First-principles data

Crystal  Space group  System  lab value  Functional  Remark  Vacuum work function [eV]
MoGeSi(110) surface  I4mm, No. 107  9.1 Å thick layer  -  LDA  -  4.51
Fe2CoMn  P4/mmm  (110) surface, 3.9 Å film  -  r²SCAN  -  4.96
Zr3Al  -  thin (111)-oriented layer, ~8 Å thick, outermost Al replaced by Tl  -  r²SCAN  -  4.14
MnP2GeSe6  -  neutral Se_P in a sheet, 30-site supercell  -  GGA-PBE  doubtful  4.96
LaOs2Si2  I4/mmm  (100) surface, 4.2 Å film  -  WC  -  3.85
Cu2Sb(001) surface  P4/nmm, No. 129  12.3 Å thick layer  -  GGA-PBE  -  4.53
WMoGeSi3(010) surface  Amm2, No. 38  6.9 Å thick layer  -  GGA-PBE  -  4.30
Zr3Si2  -  (100) film, about 11 Å thick, with Ga for the outermost Si  -  LDA  -  3.49
α-Sr2CrO4(001) surface  I4/mmm, No. 139  19.1 Å thick layer  -  GGA-PBEsol  -  2.63
Ta2NbC3  Immm  (010) surface, 9.0 Å film  -  LDA  -  3.78
AuLiGa(110) surface  F-43m, No. 216  6.4 Å thick layer  -  PBE+D3(BJ)  -  3.60
cubic PdSe2(010) surface  -  6.3 Å thick layer  PdSe2 (puckered pentagonal layered, Pbca): work function = 4.88 eV (film, 20 layers, Kelvin probe force microscopy)  LDA  -  5.40
ordered Al0.25In0.75Se  -  Zn_In (site 2 of 3) in a sheet, 1 of 9 replaced  -  GGA-PBEsol  -  5.37
monoclinic CoSb2  P21/c  (001) surface, 8.6 Å film  -  GGA-PBEsol  -  4.54
ScTaC2  R-3m  (11-20) surface, 4.8 Å film  -  r²SCAN+SOC  -  3.88
Al  -  (0001) film, about 12 Å thick  -  GGA-PBEsol  -  4.18
α-NiS(10-10) surface  P6_3/mmc, No. 194  6.0 Å thick layer  -  LDA  -  5.43
C49 TiSi2(001) surface  -  5.4 Å thick layer  TiSi2 (Fddd): work function = 3.95 eV  LDA  -  4.67
Ga-I(010) surface  -  7.8 Å thick layer  Ga (Cmce): work function = 4.4 eV (polycrystal)  GGA-PBE  -  4.27
K2Au3  Immm  (100) surface, 9.7 Å film  -  GGA-PBEsol  -  2.99
TaGe2(0001) surface  P6_222, No. 180  4.5 Å thick layer  -  AM05  -  4.09
CuAl4  -  thin (001)-oriented layer, approx. thickness: 12 Å, orientation: {311} (parent cubic basis)  -  GGA-PBE  -  4.25
fcc Co(110) surface  -  16.2 Å thick layer  Co (fcc, Fm-3m): work function = 5 eV  GGA-PBE  -  4.41
tetragonal WSi2  I4/mmm  (001) surface, 11.8 Å film  WSi2 (I4/mmm): work function = 4.62 eV  GGA-PBE  -  4.50